DFT results

r2SCAN run on rock-salt YS (Fm-3m), (001) surface, 10.9 Å film finished: workfunction = 2.34 eV
MACE-MPA-0 (machine-learned potential) run on hexagonal Al₅Nb (P6₃22) finished: mean atomic volume = 15.9 A^3/atom
rev-vdW-DF2 run on Pt2AgCu3 (Amm2), (010) surface, 7.4 Å film finished: workfunction = 5.06 eV
HSE06@PBE run on cubic ordered Mg₀.₅Zn₀.₅Al₂O₄ (F4̄3m), neutral vacancy on the O sublattice (V_O) (next to 3 Al and 1 Mg), 28 atoms/cell finished: calculated widest band gap in the vicinity of the Fermi level = 3.232 eV, calculated ε(lowest unoccupied) − ε(highest occupied) = 3.232 eV
LDA run on cubic ordered Sr₀.₅Ca₀.₅TiO₃ (Fm3̄m) (remark: doubtful: the cell and its end members may not have kept one structure) finished: mixing enthalpy with respect to Pm3̄m SrTiO₃ and Pm3̄m CaTiO₃ = 2.346 meV per atom
PBE run on Cu2SSe (P3m1), neutral S vacancy (site 1 of 3), 36-atom cell, from the pure elements finished: E_f = 0.95 eV
PBE0 run on chalcopyrite As₂MgSi finished: calculated energy gap = 2.45 eV; vs experiment: band gap = 1.83 eV
PBEsol run on CsLiS (P63/mmc), (11-20) surface, 8.5 Å film finished: calculated energy gap = 2.13 eV
MACE-MPA-0 (machine-learned potential) run on FeSi-type AlPt, neutral vacancy on the Pt sublattice (V_Pt), aluminum-rich, 32 atoms/cell finished: E_f = -0.08 eV
PBE run on Mg2Pb3SnS6 (P3m1) finished: cell length a = 4.030 Å, c = 20.16 Å
PBE run on (100) tetragonal BLaNNi surface (P4/nmm), 3.8 Å thin film finished: mean NN distance = 1.835 Å, slab thickness d between the centres of the outermost atoms = 1.881 Å, minimum distance between any two atoms = 1.426 Å
PBE run on monoclinic ordered Sn₀.₂Si₀.₃Ge₀.₅ (Cm), Si-site In (In_Si) (site 2 of 3), substituted fraction x = 1/9 (remark: doubtful) finished: substitution energy = 0.09 eV
LDA run on (110) chalcopyrite N₂NaP surface (I4̄2d), 7.0 Å thin film finished: ionization energy = 5.49 eV
HSE06 run on trigonal GeSSe (P3m1), two-dimensional (2D) nanosheet, 1 monolayer finished: calculated minimum direct band gap = 1.450 eV
rev-vdW-DF2 run on monoclinic Mo₃PtSSe₄Te₃ (Pm) (remark: doubtful: the cell and its end members may not have kept one structure) finished: mixing enthalpy with respect to Pm Mo₄SSe₄Te₃ and Pm Pt₄SSe₄Te₃ = 15.20 meV per atom
PBE run on orthorhombic MnRb₂S₂ (Ibam), neutral H in an interstitial position (Hᵢ), 30 atoms/cell (remark: not the ground state) finished: total magnetization of the cell = 29 μ_B, largest local magnetic moment (spin contribution) = 4.072 μ_B
HSE03 run on cubic B₆Sr (Pm3̄m) finished: calculated energy gap = 0.24 eV; vs experiment: band gap = 1.15 eV (cubic hexaboride, single crystal, ARPES)
PBE+D3(BJ) run on cubic Ag2O (Pn-3m), (111) surface, 10.9 Å film finished: CBM depth below vacuum = 4.53 eV
PBEsol run on monoclinic O₂Zr (C2/m), neutral vacancy on the O sublattice (V_O) (site 4 of 4), 36 atoms/cell finished: mean outward relaxation of the nearest neighbours around the defect = 0.003 Å, max. displacement of host atoms = 0.092 Å
PBEsol run on Fe, (001) surface slab, approximately 8 Å thick, with Co on the outermost Fe sites (remark: doubtful: the cells may be in different spin or electronic states, so their differences needn't come from the stated change) finished: workfunction = 4.78 eV
MACE-MPA-0 (machine-learned potential) run on orthorhombic BaO₆SnSrZr (Pmmm) (remark: doubtful: the cell and its end members may not have kept one structure) finished: mixing enthalpy with respect to P4/mmm Ba₂ZrSnO₆ and P4/mmm Sr₂ZrSnO₆ = 1.953 meV per atom
PW91 run on Ga2Al3Sb5 (C2), (100) surface, 14.6 Å film finished: calculated energy gap = 0.41 eV
PBE0 run on triclinic Al₆As₂GeInP₆ (P1), middle impurity pair finished: calculated widest band gap in the vicinity of the Fermi level = 1.554 eV, calculated ε(lowest unoccupied) − ε(highest occupied) = 0.000 eV, largest local magnetic moment (spin contribution) = 0.000 μ_B
PBEsol run on (112̄0) rhombohedral Br₃Cl₃CsKPt surface (R3m), 15.0 Å thin film finished: ionization energy = 6.51 eV
LDA run on monoclinic ordered Sc₀.₂₅In₀.₂₅Al₀.₅N (Pm) (remark: doubtful) finished: hole effective mass (harmonic mean over directions) = 1.421 m_0
rev-vdW-DF2 run on VIr3 (Pm-3m), (111) surface, 4.4 Å film (remark: doubtful: it includes the strain energy of another functional's geometry) finished: γ_surf = 2.80 J/m^2
PBE run on (100) monoclinic As₂Nb surface (C2/m), 8.2 Å thin film finished: mean NN distance = 2.639 Å, slab thickness d between the centres of the outermost atoms = 6.477 Å, minimum distance between any two atoms = 2.583 Å
PBE run on cubic BaPtSi (P2₁3) finished: DOS within ~0.4 eV of E_F = 0.279 states/eV per atom
r2SCAN run on (100) tetragonal Hf₃Si₂ surface (P4/mbm), 14.0 Å thin film finished: DOS within ~0.2 eV of E_F = 0.721 states/eV per atom
PBE run on tetragonal LaO₈ScTa₂ (I4̄) (remark: doubtful) finished: electron band mass = 2.53 m_0
PBE+D3(BJ) run on AgBiAsCl (R3m), sheet, 1 layer finished: mean NN distance = 2.676 Å, geometric thickness (center to center of the outermost atoms) = 4.549 Å, cell length a = 3.958 Å
PBE run on hexagonal ordered ZnS₀.₅Se₀.₅ (P6₃mc), Zn-site Al (Al_Zn) (next to 1 S and 3 Se), substituted fraction x = 1/16 finished: substitution energy = 0.92 eV